Computed values

crystal & symmetry & method & remark & result & experimental value \\
\hline
FeO & Fm-3m & DFT (LDA) & - & unit cell dimension a 2.740 angstrom; c-axis lattice parameter 8.127 angstrom & a = 4.29 Å (cubic) \\
ZnEuGeS4 & Fddd, orthorhombic & B3LYP & - & unit cell dimension a 12.463 angstrom; unit cell dimension b 21.095 angstrom; c-axis lattice parameter 21.273 angstrom & a = 12.234, b = 20.398, c = 20.682 Å (296 K, diffraction, on the paper's own axes) \\
gamma-Ni31Si12 & - & vdW-DF-cx & - & unit cell dimension a 6.615 angstrom; c-axis lattice parameter 12.166 angstrom & a = 6.667, c = 12.277 Å (γ, Ni31Si12 type) \\
MnI2 & P-3m1 & PBE+U & - & unit cell dimension a 4.224 angstrom; c-axis lattice parameter 7.816 angstrom & a = 4.16, c = 6.82 Å (CdI2 type) \\
B32 InLi & - & r²SCAN+D3 & - & unit cell dimension a 6.763 angstrom & a = 6.792 Å (Zintl phase) \\
UB4 & P4/mbm & DFT-r2SCAN & - & unit cell dimension a 7.091 angstrom; c-axis lattice parameter 4.006 angstrom & a = 7.08, c = 3.98 Å (D1e) \\
SnP2S6 & R3, rhombohedral & BLYP & it relaxed far from the starting structure & unit cell dimension a 6.321 angstrom; c-axis lattice parameter 35.667 angstrom & a = 5.999, c = 19.424 Å (layered rhombohedral R3, hexagonal setting) \\
1T-platinum(IV) sulfide & - & OFR2 & - & unit cell dimension a 3.550 angstrom; c-axis lattice parameter 5.289 angstrom & a = 3.55, c = 5.03 Å (CdI2 type (C6)) \\
chalcopyrite cadmium germanium phosphide & - & PBE+D3 & - & unit cell dimension a 5.736 angstrom; c-axis lattice parameter 10.813 angstrom & a = 5.741, c = 10.775 Å \\
chalcopyrite silver aluminium telluride & - & PBE+D3 & - & unit cell dimension a 6.324 angstrom; c-axis lattice parameter 12.010 angstrom & a = 6.309, c = 11.85 Å (chalcopyrite, 298 K) \\
vulcanite copper(II) telluride & - & LAK & - & unit cell dimension a 3.368 angstrom; unit cell dimension b 4.093 angstrom; c-axis lattice parameter 7.407 angstrom & a = 3.1, b = 4.02, c = 6.86 Å (diffraction, on the paper's own axes) \\
Nd3Ga3Ge2O10S3 & P-62c & DFT-r2SCAN & - & unit cell dimension a 10.060 angstrom; c-axis lattice parameter 7.357 angstrom & a = 10.016, c = 7.337 Å (hexagonal, single crystal) \\
B2 RhHf & - & rev-vdW-DF2 & - & unit cell dimension a 3.248 angstrom & a = 3.227 Å (CsCl type, X-ray diffraction) \\
full-Heusler TiCo2Si & - & optB86b-vdW & - & unit cell dimension a 5.717 angstrom & a = 5.733 Å (L2_1 Heusler, 300 K) \\
hexagonal yttrium disilicide & - & DFT-PBE & - & unit cell dimension a 4.096 angstrom; c-axis lattice parameter 3.963 angstrom & a = 3.83, c = 4.14 Å (diffraction) \\
α-magnesium bismuthide & P-3m1, trigonal & vdW-DF-cx & - & unit cell dimension a 4.672 angstrom; c-axis lattice parameter 7.377 angstrom & a = 4.68 Å (α hP5) \\